| formula | symmetry | case | theory | remark | result | measured |
|---|---|---|---|---|---|---|
| SnPt4Se10 | P-3m1 | - | r2SCAN+D3(BJ) | - | lattice constant a 3.745 Å; lattice constant c 27.22 Å | - |
| Ba2PdZn4Ge3 | C222 | substitutional Ga impurity at the Zn site (site 1 of 3), 1 in 12 | DFT-LDA | - | density of states within about 0.4 eV of the Fermi level 0.278 states/eV per atom | - |
| Ba2V3O9 | P21 | Sr substituting for Ba (10-fold site), 1 in 4 | HISS | - | theoretical gap between filled and empty levels 4.135 eV; net spin moment of the cell 2 μB; largest spin moment on one atom 0.799 μB | - |
| MnBr2 | P63mc | sheet, 3 layers | HSE | - | theoretical band gap 3.84 eV | MnBr2 (P-3m1): band gap = 4.4 eV (film, 1 layer, 1.7 K, scanning tunnelling spectroscopy) |
| ZrPt4Pd(010) surface | Cmcm | 11.9 Å film | HSE | doubtful: it includes the strain energy of another functional's geometry | surface energy 2.33 J/m² | - |
| In4N3As | P3m1 | - | r²SCAN | - | volume 18.3 Å³ per atom | - |
| La5Tl3 | C2/c | neutral La antisite on the Tl site (next to 8 La and 2 Tl), 32-atom cell, Tl-rich | SevenNet-0 (machine-learned potential) | - | formation energy 1.71 eV | - |
| ScAsSe(001) surface | Pnma | 18.1 Å film | HSE | - | electron affinity 4.47 eV | - |
| Hf2ZrNi2Pd2As4 | Fmm2 | - | r2SCAN+rVV10 | - | hole mass (harmonic mean over directions) 0.308 m_e; energy of mixing from Hf2ZrNi4As4 and Hf2ZrPd4As4 in the I-42m structure 8.947 meV/atom | - |
| SrNi4P2 | - | (001)-cut slab, about 9 Å thick (on the ordered crystal's own axes) | N12 | - | density of states within about 0.2 eV of the Fermi level 0.901 states/eV per atom | - |
| TiNb2Si6 | C222 | In substituting for Si (next to 4 Nb, 9 Si and 1 Ti), 1 in 24 | r²SCAN | - | lattice constant a 4.789 Å; lattice constant b 8.330 Å; lattice constant c 6.612 Å; mean distance from the doped site to its 14 nearest neighbours 2.904 Å; change in volume per atom 1.929 % | - |
| Mg4ScZn5(110) surface | P4/mmm | 9.2 Å film | MACE-MPA-0 (machine-learned potential) | - | surface energy 0.78 J/m² | - |